Computed values

At the DFT-r2SCAN level, the (001) surface of C11b CuZr2 shows an E_vac − EF of 3.85 eV.

At the r²SCANh level, FeIrO4 [I41md] shows a magnetization M of 0.00 Bohr magnetons per atom.

According to DFT-HSE06, FeMnY2O6 [P21/c, monoclinic] has a theoretical bandgap energy of 2.21 eV.

At the Meep, on r²SCAN level, nickel shows a wire grid polarizer contrast ratio at 365 nm of 23.9 dB and a TM transmittance of the wire-grid polarizer at 365 nm of 70 %.

At the Boltzmann equation in PET-MAD, on a structure that the potential relaxed and DFT didn't level, gallium mononitride [P63mc, hexagonal] (temperature: 300, grain: 20) shows a κl,avg (grain size 20 nm, 300 K, MLIP-BTE) of 21.05 W/m-K.

At the DFT-r2SCAN level, the (001) surface of Mn6Co5Ge [Cmmm] shows a surface energy σ of 1.92 J m-2.

According to r²SCAN+rVV10, the (105) surface of Ga2InAg3Se6 [I-4, tetragonal] has a surface energy σ of 0.50 J m-2.

According to DFT-r2SCAN, Mo4Nb5Ti2 [I4/mmm, tetragonal] has a principal plasma energy ratio ħω_p,mid/ħω_p,max of 1, a total solar absorptance of a smooth, flat surface of 33 %, a daylight transmittance at a film thickness of 200 nm of 0.00 %, a LSPR quality factor −ε′/ε″ (λ = 555 nm) of 0.10, a reflectivity R(λ = 555 nm) of 58 % and an absolute reflectance anisotropy between polarizations at 555 nm of 1 points.

According to DFT-r2SCAN, KAsTeO6 [P-31c, trigonal] (no spin) has an atomic volume of 14.6 A^3/atom.

At the phonons alone in r²SCAN, at 300 K level, Er3Ca2Te6 [C2/m, monoclinic] shows a mean free path of conduction electrons at 300 K with the r2SCAN meta-GGA of 11.6 nm.

According to DFT-HSE06, Bi4Te5Se [C2/m, monoclinic] has a theoretical Eg (direct) of 0.37 eV.

At the DFT-r2SCAN level, GaNi2Mg2 [C2/c, monoclinic] shows a current spin polarization (I_maj − I_min)/(I_maj + I_min) of 0.00 %, a lowest intraband plasma frequency over all polarization directions of 3.02 eV, an intraband plasma frequency maximised over crystal directions of 5.23 eV, a ρλ of 18.7 10⁻¹⁶ Ω m², a ρλ along the best axis of 11.6 10⁻¹⁶ Ω m² and a ρ × λ (worst-case axis) of 27.1 10⁻¹⁶ Ω m².

In experiments on FeWO4 (P2/c), the formation enthalpy is -1155 kJ/mol, or -1.9951 eV/atom (298 K). According to r²SCAN+U+rVV10, ferberite (ferrous tungstate) [P2/c, monoclinic] has an E_form of -2.05 eV atom⁻¹.

According to G0W0 with spin-orbit coupling, PdRb2Te2 [Immm, orthorhombic] has a theoretical bandgap energy of 1.52 eV.

Experimentally, HfAl3 (I4/mmm) has a formation enthalpy of -148 kJ/mol (powder, 300 K, high-temperature direct drop calorimetry). According to DFT-r2SCAN, D023 hafnium trialuminide [I4/mmm, tetragonal] has an E_form of -0.44 eV atom⁻¹.

At the r²SCAN, with independent particles level, Sc5Ir2Ga5 [Immm] shows a k_film(365 nm) of 2.54 and a thin-film refractive index (n) at λ = 365 nm of 2.70.

At the r²SCAN+rVV10 level, In4MgSc3 [I4/mmm, tetragonal] (remark: the magnetic order is undecided) shows a maximum local magnetic moment of 0.37 Bohr magnetons, a magnetisation μ0M of 0.06 T, a magnitude of the spin polarisation P at the Fermi energy of 10 % and an energy change from FM to the most stable non-FM ordering of 1 meV per magnetic atom.

At the DFT-r2SCAN level, Rh3MgO6 [P2/m, monoclinic] shows a modulus of elasticity in shear of 75 GPa and a Young's modulus of 200 GPa.

According to Boltzmann equation in r²SCAN, with Li's mass set to 63.5, Li2ZnSiTe4 [I-42m] (temperature: 300, mass of: Li, mass: 63.5) has an orientation-averaged phonon thermal conductivity at 300 K from the Boltzmann transport equation using r²SCAN and a modified mass for one element of 3.42 W/m-K, a largest eigenvalue of κ_lat (r2SCAN, phonon BTE, T = 300 K, one element's mass altered) of 4.09 W/m-K, a smallest principal component of the lattice thermal conductivity tensor at 300 K from the Boltzmann transport equation with r²SCAN and a modified mass for one element of 2.08 W/m-K, a ratio of maximum to minimum directional lattice thermal conductivity at 300 K from the Boltzmann transport equation with r2SCAN and an altered atomic mass for one element of 1.97, an isotopically pure average lattice thermal conductivity at 300 K (r2SCAN, BTE, one element's mass changed) of 3.53 W/m-K and a mean phonon Γ/ω at 300 K (r2SCAN BTE, atomic mass of one species altered) of 1.34 %.

At the DFT-r2SCAN level, Ga2Cu2Er [I4/mmm, tetragonal] shows an atomic volume of 16.6 A^3/atom.

According to r²SCAN+U+rVV10, Ca2VCl6 [C2/m] has an E_form of -2.32 eV atom⁻¹.

Experimentally, Fe2C (ε) has a saturation moment per atom of 1.15 μB. At the OFR2 level, eta carbide (Fe2C) shows a magnetization M of 1.14 Bohr magnetons per atom.

According to DFT-r2SCAN, the (130) surface of FeSiB [Cmcm, orthorhombic] has an E_vac − EF of 4.95 eV.

In experiments on YbTe (Fm-3m), the volume is 32.31 Å³/atom (diffraction). According to DFT-r2SCAN, rock salt ytterbium(II) telluride has an atomic volume of 30.9 A^3/atom.